DFT results

tetragonal GeS2 (I-42d) / optB88-vdW / volume 24 Å³/atom; vs experiment: volume 22.88 Å³/atom (diffraction)
CuAgAl2S2Se2 (P1) / HLE17 / mean electron effective mass 0.24 m_e